First-principles data

According to GGA-PBEsol, InGa3O6 [Cm] (at 1.5 GPa) has a volume of 10.9 Å³/atom.

According to GGA-PBEsol, AuGaSeTe [R3m] (+0.5% biaxial strain in the (0001) plane) has a volume of 27.3 Å³/atom.

As measured, unstrained SiC (P3m1) has a volume of 10.35 Å³/atom (diffraction). According to MEAM (force field), 14H-carborundum (under biaxial strain of -1.2% in the (0001) plane) has a volume of 10.2 Å³/atom.

According to GGA-PBEsol, Sn2GeSiO8 [I-4] (under biaxial strain of +1.5% in the (100) plane) has a volume of 10.2 Å³/atom.

At the GGA-PBE level, KScHf2O6 [Amm2] shows a volume of 14.0 Å³/atom.

According to GGA-PBE, LaLuAl2O6 [I-42m] (+1% strain applied along the [110] axis) has a volume of 10.7 Å³/atom.

According to PET-OMat-S (machine-learned potential), Co6ZrPtGe5 [P-6m2] has a volume of 13.4 Å³/atom.

At the GGA-PBE level, Cd2Zn3S4Se [R3m] (-2.4% biaxial strain in the (0001) plane) shows a volume of 22.5 Å³/atom.

Experiment gives unstrained BaAu5 (P6/mmm) a volume of 21.23 Å³/atom (diffraction). According to PET-OMAD-S (machine-learned potential), BaAu5 [P6/mmm] (+3% uniaxial strain along [1-100]) has a volume of 21.6 Å³/atom.

As measured, unstrained Si2N2O (Cmc21) has a volume of 11.76 Å³/atom (diffraction). According to PET-OMat-S (machine-learned potential), disilicon dinitride oxide [Cmc2_1] (-1% strain applied along the [100] axis) has a volume of 12.1 Å³/atom.

According to PBE+D3(BJ), zirconium(IV) telluride [P6_3/mmc] has a volume of 29.5 Å³/atom.

According to GGA-PBEsol, MgCdZnSe3 [P3m1] has a volume of 25.5 Å³/atom.

At the GGA-PBE level, TiFe3Co2 [Cmmm] (-3% biaxial strain in the (010) plane) (remark: doubtful) shows a volume of 11.5 Å³/atom.

At the PET-OMat-S (machine-learned potential) level, La2YAl3O9 [Cmmm] (at 3 GPa) shows a volume of 10.6 Å³/atom.

Experimentally, K2Se3 (Cmc21) has a volume of 30.89 Å³/atom (diffraction). At the GGA-PBEsol level, dipotassium triselenide [Pnma] shows a volume of 29.3 Å³/atom.

At the PET-MAD-S 1.6 (machine-learned potential) level, MgGePBi [R3m] (at 2 GPa) shows a volume of 25.1 Å³/atom.

According to rigid-ion Morse (force field), GeSi3O8 [C2/m] (under biaxial strain of +1.6% in the (001) plane) has a volume of 8.8 Å³/atom.

According to LDA, Sb4SeTe5 [Cm] has a volume of 30.0 Å³/atom.

According to MACE-MPA-0 (machine-learned potential), YLuO3 [P3m1] (+2.4% uniaxial strain along [0001]) has a volume of 13.4 Å³/atom.

At the LDA level, K4Cl3Br [Pmmm] shows a volume of 25.2 Å³/atom.

At the PET-OMat-S (machine-learned potential) level, GeSi3C [Cm] (+2% biaxial strain in the (001) plane) shows a volume of 16.9 Å³/atom.

According to GGA-PBEsol, In4GaAs5 [R3m] has a volume of 27.1 Å³/atom.

Experimentally, unstrained Y3Au3Sb4 (I-43d) has a volume of 23.66 Å³/atom (diffraction). At the PET-MAD-S 1.6 (machine-learned potential) level, Y3Au3Sb4 [I-43d] (under biaxial strain of +1.2% in the (001) plane) shows a volume of 24.6 Å³/atom.

In experiments on unstrained AlN (P63mc), the volume is 10.43 Å³/atom (diffraction). According to MEAM (force field), wurtzite aluminium nitride [P6_3mc] (under biaxial strain of +1.5% in the (0001) plane) has a volume of 10.6 Å³/atom.